First-principles data

Calculations on h-BN (P63/mmc) (+1.5% uniaxial strain along [1-100]) with GFN1-xTB (tight binding) yield a calculated direct band gap of 3.306 eV. Measurements on BN (hexagonal (layered), P63/mmc) find a smallest direct gap of 6.42 eV (film, 300 K, photocurrent excitation spectroscopy).